| Crystal | Space group | Case | Theory | Remark | Result | expt. |
|---|---|---|---|---|---|---|
| tetragonal CuGa2In | P4/mmm | - | TPSS | - | average DOS within approximately ±0.2 eV of the Fermi level 0.413 states/eV per atom; average band velocity magnitude at E_F 12.10 10⁵ m/s | - |
| hexagonal Cu3LaPt2 | P6/mmm | -0.8% strain applied along the [1-100] axis | r²SCAN | - | average DOS within approximately ±0.2 eV of the Fermi level 0.270 states/eV per atom; elastic strain energy 0.509 meV per atom; uniaxial stress (tension positive) -1.120 GPa | - |
| InAlAsN | Pmm2 | +0.75% biaxial strain in the (001) plane | GGA-PBE | doubtful: the k-mesh, or the interpolation on it, may be too coarse | average DOS within approximately ±0.2 eV of the Fermi level 0.272 states/eV per atom | - |
| hexagonal NbTi9 | P-6m2 | -1.5% strain applied along the [0001] axis | GGA-PBEsol | - | average DOS within approximately ±0.2 eV of the Fermi level 1.257 states/eV per atom; elastic strain energy 2.100 meV per atom; uniaxial stress (tension positive) -2.259 GPa | - |
| fluorite-type CrH2 | - | with the lattice vectors of VH2 | GGA-PBEsol | - | average DOS within approximately ±0.2 eV of the Fermi level 0.656 states/eV per atom; average band velocity magnitude at E_F 2.908 10⁵ m/s; spin polarisation near the Fermi level 33.49 %; largest atomic spin magnetic moment 1.054 μB | - |
| tetragonal CoFe2Ni | P4/mmm | (001) plane strained biaxially by -0.5% | r²SCAN | - | average DOS within approximately ±0.2 eV of the Fermi level 0.870 states/eV per atom; average band velocity magnitude at E_F 3.406 10⁵ m/s; spin polarisation near the Fermi level -70.42 %; largest atomic spin magnetic moment 3.261 μB | - |
| rhombohedral LiNiOS | R3m | under 16 GPa | WC | - | average DOS within approximately ±0.2 eV of the Fermi level 0.480 states/eV per atom; average band velocity magnitude at E_F 3.112 10⁵ m/s | - |
| In6SSe2Te6 | - | sheet, on the lattice of Sb6SSe2Te6 | r²SCAN | - | average DOS within approximately ±0.2 eV of the Fermi level 0.237 states/eV per atom | - |
| tetragonal Ba2NbO6Sn | P4/mmm | (110) plane strained biaxially by -0.8% | GGA-PBE | doubtful | average DOS within approximately ±0.2 eV of the Fermi level 0.151 states/eV per atom | - |
| Si5C | I-4m2 | -1% uniaxial strain along [001] | GGA-PBEsol | - | average DOS within approximately ±0.2 eV of the Fermi level 0.063 states/eV per atom | - |
| Zn2Ag3In3 | P-6m2 | - | BLYP | doubtful: it relaxed to a cell whose proportions differ from the given one's by over 8% | average DOS within approximately ±0.2 eV of the Fermi level 0.320 states/eV per atom | - |
| orthorhombic BaCoOS | Cmcm | (100) plane strained biaxially by -1% | WC | - | average DOS within approximately ±0.2 eV of the Fermi level 0.556 states/eV per atom; spin polarisation near the Fermi level -79.46 %; largest atomic spin magnetic moment 2.372 μB | unstrained BaCoOS (orthorhombic, BaZnSO type, Cmcm): ordered moment = 2.75 μB (for Co, neutron powder diffraction) |
| monoclinic ordered W0.25Mo0.75 | P2/m | - | GGA-PBE | - | average DOS within approximately ±0.2 eV of the Fermi level 0.567 states/eV per atom; average band velocity magnitude at E_F 7.190 10⁵ m/s | - |
| WZrSi2 | Pmc21 | - | GGA-PBE | - | average DOS within approximately ±0.2 eV of the Fermi level 0.682 states/eV per atom | - |
| hexagonal GaGeLi | P63mc | - | GGA-PBEsol | doubtful | average DOS within approximately ±0.2 eV of the Fermi level 0.082 states/eV per atom | - |
| trigonal MoN4TaW2 | P-3m1 | (0001) plane strained biaxially by -1.6% | GGA-PBE | - | average DOS within approximately ±0.2 eV of the Fermi level 0.411 states/eV per atom | - |
| hexagonal AlNi4Y | P-6m2 | (10-10) plane strained biaxially by +1% | GGA-PBE | - | average DOS within approximately ±0.2 eV of the Fermi level 0.713 states/eV per atom; elastic strain energy 2.066 meV per atom; average in-plane normal stress (+ tensile, − compressive) 2.344 GPa | - |
| FeB-type HfSi | - | (001) plane strained biaxially by +1.5% | DFT-LDA | - | average DOS within approximately ±0.2 eV of the Fermi level 0.224 states/eV per atom | - |
| fcc Ti | - | - | GGA-PBEsol | - | average DOS within approximately ±0.2 eV of the Fermi level 1.647 states/eV per atom; average band velocity magnitude at E_F 3.575 10⁵ m/s; isotropic shear modulus μ (Hill approximation) 37.25 GPa; E_Hill 100.8 GPa; single-crystal elastic constant C11 140.1 GPa; single-crystal elastic constant C12 101.6 GPa | Ti (hcp): Young's modulus = 116 GPa (average); Ti (phase not stated): shear modulus = 44 GPa (298 K, from measured Young's modulus and Poisson's ratio, impulse excitation) |
| trigonal Mo3N4Ta | P-3m1 | - | WC | - | average DOS within approximately ±0.2 eV of the Fermi level 0.369 states/eV per atom | - |
| trigonal C3GeSn4 | P3m1 | (11-20) plane strained biaxially by -1.5% | DFT-LDA | - | average DOS within approximately ±0.2 eV of the Fermi level 0.134 states/eV per atom; elastic strain energy 5.456 meV per atom; average in-plane normal stress (+ tensile, − compressive) -3.501 GPa | - |
| trigonal AsGa2InN2 | P3m1 | - | GGA-PBEsol | - | average DOS within approximately ±0.2 eV of the Fermi level 0.118 states/eV per atom | - |
| orthorhombic CSi | Imm2 | - | GGA-PBE | - | average DOS within approximately ±0.2 eV of the Fermi level 0.245 states/eV per atom | - |
| ZrNb2TiSi4 | Pmm2 | at 10 GPa | GGA-PBEsol | - | average DOS within approximately ±0.2 eV of the Fermi level 0.527 states/eV per atom | - |
| In3PSb2 | I4/mmm | -0.8% uniaxial strain along [100] | revPBE | - | average DOS within approximately ±0.2 eV of the Fermi level 0.582 states/eV per atom | - |
| rhombohedral HgPSe2 | R-3m | under 1 GPa | PW91 | - | average DOS within approximately ±0.2 eV of the Fermi level 0.489 states/eV per atom; average band velocity magnitude at E_F 6.840 10⁵ m/s | - |
| orthorhombic Cr2I2OSe | Pmm2 | - | r2SCAN+rVV10 | - | average DOS within approximately ±0.2 eV of the Fermi level 0.299 states/eV per atom; spin polarisation near the Fermi level 90.35 %; largest atomic spin magnetic moment 3.228 μB | - |
| orthorhombic Al4Ni3Pt | Cmmm | +4.5% shear deformation between [001] and [010] | r²SCAN | - | average DOS within approximately ±0.2 eV of the Fermi level 0.357 states/eV per atom | - |
| monoclinic Ge2IrNi2PdSi2 | Pm | (001) plane strained biaxially by -1.5% | DFT-LDA | - | average DOS within approximately ±0.2 eV of the Fermi level 0.310 states/eV per atom | - |
| rhombohedral ordered Nb0.5Ta0.5C | R-3m | with the lattice vectors of HfTaC2 | GGA-PBEsol | - | average DOS within approximately ±0.2 eV of the Fermi level 0.353 states/eV per atom; average band velocity magnitude at E_F 7.188 10⁵ m/s | - |
| rhombohedral B3InN4 | R3m | under 3 GPa | GGA-PBE | - | average DOS within approximately ±0.2 eV of the Fermi level 0.133 states/eV per atom | - |
| trigonal ordered Si0.5Ge0.5 | P3m1 | with the lattice vectors of SiSn | vdW-DF2 | doubtful | average DOS within approximately ±0.2 eV of the Fermi level 0.122 states/eV per atom | - |